{"compound": "MgZn7O8", "space_group": "Pm", "method": "DFT (PBE)", "lattice constant a [Å]": 5.678, "lattice constant b [Å]": 3.286, "lattice constant c [Å]": 10.56}
{"compound": "ordered Ge₀.₅Si₀.₅O₂", "space_group": "P2₁, #4", "system": "(100) face, 13.2 Å thick", "method": "HSE06@PBE", "electron affinity [eV]": 5.37}
{"compound": "Al₂GaSrAs", "space_group": "P3m1, #156", "system": "(11-20) face, 8.5 Å thick", "method": "DFT-LDA", "electron affinity [eV]": 3.48}
{"compound": "Al5Ga3As4Sb4", "space_group": "Pm", "method": "PET-MAD-S 1.6 (machine-learned potential)", "bulk modulus [GPa]": 58}
{"compound": "ordered Hf₀.₂₅Zr₀.₂₅Ti₀.₅O₂", "space_group": "Imm2, #44", "method": "DFT (PBEsol)", "hole mass (harmonic mean over directions) [m_e]": 2.148, "highest zone-centre vibration of the computed cell [cm⁻¹]": 795.9, "energy of mixing from HfTiO4 and ZrTiO4 in the I41md structure [meV/atom]": 0.418}
{"compound": "ordered Ga₀.₈Al₀.₂Sb", "space_group": "R3m, #160", "system": "(11-20) face, 8.7 Å thick", "method": "DFT (PBEsol)", "ionization energy [eV]": 4.60}
{"compound": "ScCl3", "space_group": "R-3", "system": "S substituting for Cl, under +1.5% of biaxial strain in the (0001) plane, 1 in 24", "method": "r2SCANh", "calculated gap between filled and empty levels [eV]": 2.207, "net spin moment of the cell [μB]": 1, "largest spin moment on one atom [μB]": 0.623}
{"compound": "Ga2InPAs2", "space_group": "I-4m2", "system": "(100) surface, 6.1 Å film", "method": "PET-OMAD-S (machine-learned potential)", "surface energy [J/m²]": 0.67}
{"compound": "B₃PAs₂", "space_group": "Imm2, #44", "system": "Se_{As}, 1/10 substitution", "method": "r2SCAN meta-GGA", "lattice constant a [Å]": 3.317, "lattice constant b [Å]": 10.01, "lattice constant c [Å]": 4.700, "mean distance from the doped site to its 4 nearest neighbours [Å]": 2.119, "change in volume per atom [%]": 0.216}
{"compound": "diamond cubic Si", "space_group": "Fd-3m", "experimental value": "volume = 20.02 Å³/atom (298 K, diffraction)", "method": "optB88-vdW", "volume [Å³ per atom]": 20.4}
{"compound": "Cd₂MgTe₃", "space_group": "P3m1, #156", "system": "(11-20) face, 9.3 Å thick", "method": "DFT-LDA", "calculated band gap [eV]": 1.69}
{"compound": "Na4SbVAs4", "space_group": "I222", "method": "DFT (PBE)", "lattice constant a [Å]": 6.584, "lattice constant b [Å]": 6.996, "lattice constant c [Å]": 12.02, "density [g/cm³]": 3.385, "mean distance to the nearest neighbour [Å]": 2.659, "shortest distance between two atoms [Å]": 2.373}